Calculated properties

| Compound | Symmetry | Case | Method | Remark | Result | observed |
|---|---|---|---|---|---|---|
| YPd2Ga | Fm-3m | - | r2SCAN-L | - | formation energy from the elements -0.76 eV/atom | - |
| Pd3WSe5 | R3 | - | r2SCAN | - | D(E) averaged from about 0.2 eV below to about 0.2 eV above EF 0.478 states/eV per atom; elastic stiffness coefficient c11 127.3 GPa; elastic stiffness coefficient c12 74.78 GPa; elastic stiffness coefficient c13 58.43 GPa; elastic stiffness coefficient c33 108.0 GPa; elastic stiffness coefficient c44 -7.03 GPa | - |
| Ti2InS | R3m | - | AM05 | - | D(E) averaged from about 0.2 eV below to about 0.2 eV above EF 0.813 states/eV per atom; Fermi velocity averaged over the Fermi surface 2.536 10⁵ m/s | - |
| InAlMo2O8 | P-3m1 | +1% biaxial strain in the (0001) plane, other dimensions held | PET-OMAD-S (machine-learned potential) | - | strain energy 1.870 meV/atom; mean in-plane stress (negative in compression) 1.812 GPa | - |
| MgTi2B6 | P6/mmm | - | HSE06 | without LO-TO splitting | highest Γ-point phonon frequency 947 cm-1 | - |
| CaAg3Ga | I4mm | - | PET-OMat-S (machine-learned potential) | - | bulk elastic modulus 56 GPa | - |
| TaTi2Co9 | P-3m1 | - | EAM (force field) | - | bulk elastic modulus 171 GPa | - |
| NiSe2 | P-3m1 | +1.2% biaxial strain in the (0001) plane | vdW-DF-cx | without LO-TO splitting | highest Γ-point phonon frequency 259 cm-1 | - |
| SnGe3 | I-42d | - | r2SCAN | - | D(E) averaged from about 0.2 eV below to about 0.2 eV above EF 0.007 states/eV per atom | - |
| Tl4GeSb2Te | I-42m | - | r2SCAN | - | ρ_calc 7.187 g/cc; average distance from each atom to its closest neighbor 2.780 Å; lattice parameter a 6.617 Å; c-axis lattice parameter 13.31 Å; mean Tl-site bond distance (CN = 4) 2.876 Å | - |
| Zr2SiGeO8 | I-4m2 | biaxially strained by +2% in the (110) plane, cell otherwise fixed | r2SCANh | - | calculated bandgap 5.88 eV | - |
| CaAu2AgZn2 | P-3m1 | - | LDA | - | V/N 17.8 Å³ per atom | - |
| LaIr2B2N | I4/mmm | - | SCAN+rVV10 | - | D(E) averaged from about 0.2 eV below to about 0.2 eV above EF 0.180 states/eV per atom | - |
| W2SnMoS8 | P3m1 | - | LDA | - | D(E) averaged from about 0.4 eV below to about 0.4 eV above EF 0.086 states/eV per atom | - |
| SrMgAl4 | P6/mmm | -2% uniaxial strain along [11-20] | r2SCAN | doubtful: the k-mesh, or the interpolation on it, may be too coarse | V/N 22.5 Å³ per atom | - |
| Ta8AlGaGe2 | P422 | - | vdW-DF2 | - | V/N 18.0 Å³ per atom | - |
| Rb2AcYTe4 | P2/m | - | r2SCAN | - | calculated bandgap 1.94 eV | - |
| KNa2Au3SbP | R3m | - | PBEsol | - | V/N 24.3 Å³ per atom | - |
| SnGeO4 | Cmmm | - | r2SCAN | - | formation energy from the elements -1.83 eV/atom | - |
| AuTeH | P-1 | - | SCAN | doubtful: it includes the strain energy of another functional's geometry | formation energy from the elements -0.09 eV/atom | - |
| MoNiCuAl | F-43m | - | r2SCAN | - | V/N 13.0 Å³ per atom | - |
| Ba2SH2 | P-3m1 | at 6 GPa | PBEsol | - | V/N 21.8 Å³ per atom | - |
| face-centered tetragonal indium | - | - | GAM | - | V/N 27.4 Å³ per atom | volume = 26.14 Å³/atom (diffraction) |
| Ca2CdZnO4 | I-42m | - | LDA | - | calculated bandgap 1.38 eV | - |
| hexagonal diamond silicon | P63/mmc | +2% (11-20) biaxial strain | spline MEAM (force field) | - | strain energy 10.51 meV/atom; mean in-plane stress (negative in compression) 4.039 GPa | - |
| In2Al2PSb3 | R3m | - | r2SCAN | - | ρ_calc 4.732 g/cc; average distance from each atom to its closest neighbor 2.615 Å; lattice parameter a 4.386 Å; c-axis lattice parameter 42.95 Å; mean Al-site bond distance (CN = 4) 2.641 Å | - |
| Zr2Se | P63/mmc | - | TPSS | - | D(E) averaged from about 0.2 eV below to about 0.2 eV above EF 0.529 states/eV per atom | - |
| BaCu2O3 | Cmmm | - | PBEsol | - | formation energy from the elements -1.33 eV/atom | - |
| KNiF2Cl2 | P4/mmm | on the lattice of KTiF2Cl2 | r2SCAN+rVV10 | - | calculated bandgap 0.00 eV | - |
| Cs3Rb5S4 | Pm | - | SCAN | doubtful | harmonic mean of the directional hole effective masses 2.161 m_e | - |
| SrCu4P2 | R-3m | - | r2SCAN | - | formation energy from the elements -0.47 eV/atom | - |
| Pd2In3 | P-3m1 | +2% [11-20] uniaxial strain, lateral dimensions fixed | revTPSS | - | D(E) averaged from about 0.2 eV below to about 0.2 eV above EF 0.309 states/eV per atom | - |